formula, space group, functional, result, experiment
Ba2MnScO5, "Pbam, orthorhombic", r²SCAN+U, computed Eg^dir 2.13 eV, -
CaGaGeH, P3m1, r²SCANh, computed Eg^dir 1.89 eV; ρ 4.37 g cm⁻³; energy above the convex hull of competing phases -24 meV atom⁻¹, -
RbLuSe2, "R-3m, rhombohedral", r²SCAN, computed Eg^dir 3.16 eV, -
Hf4Ta2O13, "P-1, triclinic", HSE06, computed Eg^dir 5.09 eV; ρ 10.71 g cm⁻³; energy above the convex hull of competing phases 16 meV atom⁻¹, -
BAsH2, "P2_13, cubic", HSE06, computed Eg^dir 4.24 eV, -
La3MgGaS7, "P6_3, hexagonal", HSE06, computed Eg^dir 3.60 eV; ρ 4.41 g cm⁻³; energy above the convex hull of competing phases -12 meV atom⁻¹, -
TiI2F2, "I4/mmm, tetragonal", HSE06, computed Eg^dir 0.84 eV, -
γ-Bi2MoO6, -, r²SCANh, computed Eg^dir 3.23 eV; computed fundamental gap including spin–orbit effects 3.18 eV; ρ 8.10 g cm⁻³; energy above the convex hull of competing phases -18 meV atom⁻¹, "band gap 2.7 eV (approximate value), density 8.25 g/cm³ (γ, koechlinite, X-ray density)"
K2CuNbS4, Fddd, r²SCAN+rVV10, computed Eg^dir 2.06 eV, -
Bi2SnSe4, "R-3m, rhombohedral", rev-vdW-DF2, computed Eg^dir 0.20 eV, -
Rb2TlYF6, "Fm-3m, cubic", r²SCAN0, computed Eg^dir 6.80 eV; ρ 4.42 g cm⁻³; energy above the convex hull of competing phases 96 meV atom⁻¹, -
CsCu3O2, "P-3m1, trigonal", PBE, computed Eg^dir 1.48 eV, -
Tl2HgO2, "C222_1, orthorhombic", HSE06, computed Eg^dir 2.09 eV, -
HgCdTe2, "Pbam, orthorhombic", HSE06, computed Eg^dir 1.05 eV, -
ZnAlPSe, "Pmc2_1, orthorhombic", HSE06, computed Eg^dir 3.20 eV; ρ 3.79 g cm⁻³, -
HeSiO2, P-4m2, PBE0, computed Eg^dir 8.69 eV; ρ 1.68 g cm⁻³; energy above the convex hull of competing phases 202 meV atom⁻¹, -
CsZn2(BO3)F2, "R32, rhombohedral", HSE06, computed Eg^dir 6.08 eV, -
LiFeO3, "R3c, rhombohedral", r²SCAN+U, computed Eg^dir 0.35 eV, -
LiCuVO4, "Imma, orthorhombic", r²SCAN, computed Eg^dir 1.12 eV, "optical gap 2.15 eV (single crystal, along b, ellipsometry on cooling)"
K2NiI6, "P4/mnc, tetragonal", HSE06, computed Eg^dir 0.64 eV, -
ZnBeSe2, "P-4m2, tetragonal", r²SCANh, computed Eg^dir 3.61 eV; ρ 4.85 g cm⁻³; energy above the convex hull of competing phases 27 meV atom⁻¹, -
KMn2F7, "P-1, triclinic", PBE, computed Eg^dir 0.39 eV, -
double perovskite NaLa2TaO6, -, r²SCAN, computed Eg^dir 4.64 eV, -
Ruddlesden–Popper Cs2SnI2Cl2, I4/mmm, HSE06, computed Eg^dir 2.02 eV, band gap 2.62 eV
Na2SiBr6, Fm-3m, optB86b-vdW, computed Eg^dir 1.10 eV, -
CsSb2, "C2/m, monoclinic", HSEsol, computed Eg^dir 0.94 eV; ρ 5.37 g cm⁻³; energy above the convex hull of competing phases 22 meV atom⁻¹, -
K2ThCl6, P-3, HSE06, computed Eg^dir 6.26 eV, -
NaInSe2, "R-3m, rhombohedral", HSE06, computed Eg^dir 2.14 eV; ρ 5.09 g cm⁻³; energy above the convex hull of competing phases 24 meV atom⁻¹, -
SrZn(CO3)2, "I-42d, tetragonal", HSE06, computed Eg^dir 6.26 eV, -
scotlandite (PbSO3), -, HSE06, computed Eg^dir 4.44 eV, -
BaS2O7, "P2_1/m, monoclinic", PBE, computed Eg^dir 5.16 eV, -
Sn2OF2, "C2/m, monoclinic", HSE06+D3, computed Eg^dir 3.35 eV; ρ 5.35 g cm⁻³; energy above the convex hull of competing phases 22 meV atom⁻¹, "density 5.11 g/cm³ (single crystal, measured density)"